LaAs2 (No. 14) | r²SCAN+rVV10 | mean on-site interatomic force constant (IFC) for La 118 N/m | mean on-site interatomic force constant (IFC) for As 112 N/m
Sr2Zn2Sb2O (No. 194), for T = 300 K | r²SCAN | percentage ratio of third-order to harmonic forces under classical thermal sampling 22 | percentage of the inverse lifetime of heat-carrying phonons due to four-phonon collisions 10 | coherences' conductivity κC as a percentage of total lattice thermal conductivity 6
K2Ni3S4 (No. 70), for T = 300 K | r²SCAN | lattice thermal conductivity 2.3 W/(m·K) | κL (isotopically pure) 2.3 W/(m·K) | lattice thermal conductivity at a grain size of 100 nm 2.0 W/(m·K) | lattice thermal diffusivity (D_lat) 1.3 mm²/s | isochoric heat capacity per unit volume 1.80 MJ/(m³ K) | heat-capacity-weighted relative anharmonic linewidth (% of phonon frequency) 1.7
MgAl2Si2 (No. 164), holes | HSE06 with spin–orbit coupling | thermoelectric power at 600 K and a carrier density of 1e+18 cm⁻³ -29 μV K⁻¹ | thermoelectric power at 600 K and a carrier density of 1e+19 cm⁻³ -29 μV K⁻¹ | thermoelectric power at 600 K and a carrier density of 1e+20 cm⁻³ -21 μV K⁻¹ | thermoelectric power at 600 K and a carrier density of 1e+21 cm⁻³ 38 μV K⁻¹
CaY4S7 (No. 8), for T = 300 K | r²SCAN | upper cut-off frequency enclosing 50% of the integrated spectral thermal conductivity κ(ω) 65 cm⁻¹ | upper cut-off frequency enclosing 90% of the integrated spectral thermal conductivity κ(ω) 183 cm⁻¹
NiHfF6 (R-3), at 600 K | r²SCAN+U | upper cut-off frequency enclosing 50% of the integrated spectral thermal conductivity κ(ω) for 100 nm grains 62 cm⁻¹ | upper cut-off frequency enclosing 90% of the integrated spectral thermal conductivity κ(ω) for 100 nm grains 199 cm⁻¹
Ga3AsSe3 (Cm), at 600 K | r²SCAN+rVV10 | median group speed of heat-carrying modes in the direction of best heat conduction 1.6 km/s | τ_median of heat carriers along the axis of largest κ 9.8 ps
MnZr(BO3)2 (No. 148) | r²SCAN+U | highest lattice vibrational frequency 1373 cm⁻¹ | highest long-wavelength LO phonon frequency ωLO 1373 cm⁻¹ | average phonon frequency 516 cm⁻¹ | Debye temperature from the first moment of the phonon density of states 990 K | width of the widest forbidden frequency range between phonon bands 254 cm⁻¹ | ZPE 96.0 meV atom⁻¹
LaCuMg2S4 (No. 63), holes | HSE06 with spin–orbit coupling | thermoelectric power at 600 K and a carrier density of 1e+18 cm⁻³ 631 μV K⁻¹ | thermoelectric power at 600 K and a carrier density of 1e+19 cm⁻³ 434 μV K⁻¹ | thermoelectric power at 600 K and a carrier density of 1e+20 cm⁻³ 244 μV K⁻¹ | thermoelectric power at 600 K and a carrier density of 1e+21 cm⁻³ 92 μV K⁻¹
Te (No. 148) | r²SCAN with spin–orbit coupling (remark: The undoped crystal's own electrons and holes change the coefficient by 10 μV/K or more up to 10¹⁸ per cm³ at 600 K and up to 10²⁰ at 900 K, and the second set's often at heavier doping and lower temperature too. Those values hang on the gap, and on giving electrons and holes the same relaxation time. r2SCAN usually makes a gap too narrow. HSE06 gives these bands a gap of 0.77 eV) | intrinsic carrier conc. (T = 300 K) 6.6e+14 per cm³ | intrinsic carrier conc. (T = 600 K) 7.1e+17 per cm³ | intrinsic carrier conc. (T = 900 K) 1.1e+19 per cm³
KBO2 (No. 167), for T = 300 K | r²SCAN | upper cut-off frequency enclosing 50% of the integrated spectral thermal conductivity κ(ω) for 100 nm grains 56 cm⁻¹ | upper cut-off frequency enclosing 90% of the integrated spectral thermal conductivity κ(ω) for 100 nm grains 148 cm⁻¹
beta-HfNCl, free carriers (electrons) | r²SCAN with spin–orbit coupling | (S²σ/τ)_max at T = 300 K 13 ×10¹⁰ W/(m K² s) | (S²σ/τ)_max at T = 600 K 27 ×10¹⁰ W/(m K² s) | (S²σ/τ)_max at T = 900 K 39 ×10¹⁰ W/(m K² s)
YAu (No. 63) | PBEsol with spin–orbit coupling | plasma frequency ωp 3.5 eV | rms electron speed at EF 0.40 ×10⁶ m/s | N(EF) for both spins 0.67 per eV per atom | λep 0.34 | transport electron-phonon coupling constant 0.33 | energy below which phonons contribute 50% of the transport coupling constant λtr 11 meV
In2Te5 (No. 87), for T = 600 K | r²SCAN+rVV10 | median mean free path of heat-carrying phonons 25 nm | median heat-carrier speed 1.4 km/s | median phonon scattering time for heat-carrying modes 17 ps
SrCaF4 (P4/mmm), at 300 K | r²SCAN | percentage ratio of third-order to harmonic forces under classical thermal sampling 20 | percentage of the inverse lifetime of heat-carrying phonons due to four-phonon collisions 10 | coherences' conductivity κC as a percentage of total lattice thermal conductivity 6
IrTaO4 (I41md), at 600 K | r²SCAN | lattice thermal conductivity 6.5 W/(m·K) | κL (isotopically pure) 6.5 W/(m·K) | lattice thermal conductivity at a grain size of 100 nm 4.5 W/(m·K) | lattice thermal diffusivity (D_lat) 2.0 mm²/s | isochoric heat capacity per unit volume 3.33 MJ/(m³ K) | heat-capacity-weighted relative anharmonic linewidth (% of phonon frequency) 2.8
hexagonal BaH2, holes | HSE06 with spin–orbit coupling | (S²σ/τ)_max at T = 300 K 5.3 ×10¹⁰ W/(m K² s) | (S²σ/τ)_max at T = 600 K 13 ×10¹⁰ W/(m K² s) | (S²σ/τ)_max at T = 900 K 21 ×10¹⁰ W/(m K² s)
Ag2CdSiTe2Se2 (No. 5) | r²SCAN with spin–orbit coupling (remark: The undoped crystal's own electrons and holes change the coefficient by 10 μV/K or more up to 10¹⁹ per cm³ at 900 K, and the second set's often at heavier doping and lower temperature too. Those values hang on the gap, and on giving electrons and holes the same relaxation time. r2SCAN usually makes a gap too narrow. HSE06 gives these bands a gap of 1.18 eV) | relaxation-time-normalized electrical conductivity of the undoped crystal along its most conductive axis at 600 K 0.0033 ×10¹⁸ per Ω m s | relaxation-time-normalized electrical conductivity of the undoped crystal along its most conductive axis at 900 K 0.073 ×10¹⁸ per Ω m s | σ2/τ (undoped, 600 K) 0.0032 ×10¹⁸ per Ω m s | σ2/τ (undoped, 900 K) 0.070 ×10¹⁸ per Ω m s | relaxation-time-normalized conductivity at 600 K (undoped, third-highest principal value) 0.0027 ×10¹⁸ per Ω m s | relaxation-time-normalized conductivity at 900 K (undoped, third-highest principal value) 0.060 ×10¹⁸ per Ω m s
NiIr7 (No. 225) | r²SCAN | pressure shift rate of the highest-frequency vibrational mode 1.7 cm-1/GPa | Grüneisen parameter γi of the highest-wavenumber mode 2.83 | smallest Gruneisen parameter of phonon modes at 50 cm-1 and above 1.4 | bulk modulus 350 GPa
Ba2Zn2O2TeSe (No. 156), holes | HSE06 with spin–orbit coupling | thermoelectric power at 900 K and a carrier density of 1e+18 cm⁻³ 523 μV K⁻¹ | thermoelectric power at 900 K and a carrier density of 1e+19 cm⁻³ 325 μV K⁻¹ | thermoelectric power at 900 K and a carrier density of 1e+20 cm⁻³ 136 μV K⁻¹
MgScRhO4 (No. 74) | r²SCAN | RMS atomic displacement (Rh, a axis, 298 K) 0.058 Å | square root of the b-axis mean-square displacement of Rh at 298 K 0.053 Å | root mean square atomic displacement (Rh, ∥ c, 298 K) 0.057 Å | RMS atomic displacement (O, a axis, 298 K) 0.072 Å | square root of the b-axis mean-square displacement of O at 298 K 0.071 Å | root mean square atomic displacement (O, ∥ c, 298 K) 0.074 Å
β-BaCu4S3, free carriers (electrons) | r²SCAN with spin–orbit coupling (remark: The undoped crystal's own electrons and holes change the coefficient by 10 μV/K or more up to 10¹⁸ per cm³ at 300 K, up to 10¹⁹ at 600 K and up to 10¹⁹ at 900 K, and the second set's often at heavier doping and lower temperature too. Those values hang on the gap, and on giving electrons and holes the same relaxation time. r2SCAN usually makes a gap too narrow. HSE06 gives these bands a gap of 0.88 eV) | thermoelectric power at 900 K and a carrier density of 1e+18 cm⁻³ -34 μV K⁻¹ | thermoelectric power at 900 K and a carrier density of 1e+19 cm⁻³ -88 μV K⁻¹ | thermoelectric power at 900 K and a carrier density of 1e+20 cm⁻³ -134 μV K⁻¹
wurtzite CdS (P63mc) | r²SCAN+rVV10 (remark: without LO-TO splitting) | highest phonon wavenumber at q = 0 (without LO–TO splitting) 300 cm⁻¹; vs experiment: CdS (F-43m): highest zone-centre phonon = 246 cm⁻¹ (film, 4.1 nm, 100 K, in situ resonant Raman)
MgHgS2 (No. 115) | r²SCAN | average LO phonon energy 26 meV
GdOBr (No. 129) | r²SCAN+rVV10 | specific isochoric heat capacity cv at T = 298 K 0.259 kJ/(kg K)
BiRhTiO6 (No. 149), for T = 300 K | r²SCAN | upper cut-off frequency enclosing 50% of the integrated spectral thermal conductivity κ(ω) for 100 nm grains 73 cm⁻¹ | upper cut-off frequency enclosing 90% of the integrated spectral thermal conductivity κ(ω) for 100 nm grains 189 cm⁻¹
Cs2NaHoCl6 (No. 225), holes | r²SCAN with spin–orbit coupling | thermoelectric power at 900 K and a carrier density of 1e+18 cm⁻³ 832 μV K⁻¹ | thermoelectric power at 900 K and a carrier density of 1e+19 cm⁻³ 633 μV K⁻¹ | thermoelectric power at 900 K and a carrier density of 1e+20 cm⁻³ 435 μV K⁻¹ | thermoelectric power at 900 K and a carrier density of 1e+21 cm⁻³ 237 μV K⁻¹
WGe2 (No. 62) | r²SCAN | phonon energy ħω below which 50% of the resistivity ρ(77 K) arises 17 meV
BaSrCr2O8 (R-3), electrons | r²SCAN with spin–orbit coupling (remark: The electrons are so heavy that they may hop rather than move in bands, which the calculation assumes) | thermoelectric power at 900 K and a carrier density of 1e+18 cm⁻³ -899 μV K⁻¹ | thermoelectric power at 900 K and a carrier density of 1e+19 cm⁻³ -700 μV K⁻¹ | thermoelectric power at 900 K and a carrier density of 1e+20 cm⁻³ -502 μV K⁻¹ | thermoelectric power at 900 K and a carrier density of 1e+21 cm⁻³ -303 μV K⁻¹
ZnP (No. 61) | r²SCAN with spin–orbit coupling (remark: The undoped crystal's own electrons and holes change the coefficient by 10 μV/K or more up to 10¹⁸ per cm³ at 900 K, and the second set's often at heavier doping and lower temperature too. Those values hang on the gap, and on giving electrons and holes the same relaxation time. r2SCAN usually makes a gap too narrow. HSE06 gives these bands a gap of 1.41 eV) | S_undoped(600 K) -147 μV K⁻¹ | S_undoped(900 K) -102 μV K⁻¹
AgTiF6 (No. 2) | r²SCAN (remark: without LO-TO splitting) | highest phonon wavenumber at q = 0 (without LO–TO splitting) 629 cm⁻¹
Ca4MgF10 (No. 87), holes | HSE06 with spin–orbit coupling | (S²σ/τ)_max at T = 300 K 29 ×10¹⁰ W/(m K² s) | (S²σ/τ)_max at T = 600 K 46 ×10¹⁰ W/(m K² s) | (S²σ/τ)_max at T = 900 K 51 ×10¹⁰ W/(m K² s)